WMoN<sub>2</sub> [Pmm2, no. 25], biaxial ε<sub>∥</sub> = +3%, (010) plane by DFT (PBE) => computed bandgap 0.00 eV
WCS [C2/m], at 10 GPa by MS2 => density of states within about 0.2 eV of the Fermi energy 0.358 states/eV per atom
BaCaTi<sub>2</sub>O<sub>6</sub> [Pmm2, no. 25] by DFT (PBEsol) => hole effective mass m<sub>h</sub>* harmonically averaged over directions 1.188 m₀
InGaP2 [P3m1] by HSE06 hybrid DFT => computed lowest direct band-gap energy E<sub>dir</sub> 1.462 eV; vs observed: InGaP2 (alloy, F-43m): band gap 1.9 eV (295 K)
B<sub>2</sub>NAs [P-4m2, no. 115], +1% biaxial strain in (110), no Poisson relaxation by r2SCAN meta-GGA => ⟨d<sub>NN</sub>⟩ 1.796 Å, minimum distance from As to its nearest neighbors 1.988 Å, longest As–X distance (X = first-shell neighbor) 1.988 Å
Pb<sub>2</sub>ZrSnO<sub>6</sub> [Amm2, no. 38], biaxial ε<sub>∥</sub> = -1.5%, (100) plane by DFT (PBEsol) => computed lowest direct band-gap energy E<sub>dir</sub> 2.245 eV
Al2TeSe, sheet by LAK (remark: doubtful) => ionization potential 5.68 eV
Al3PAs2 [P3m1] by r2SCAN meta-GGA => electron effective mass 0.32 m₀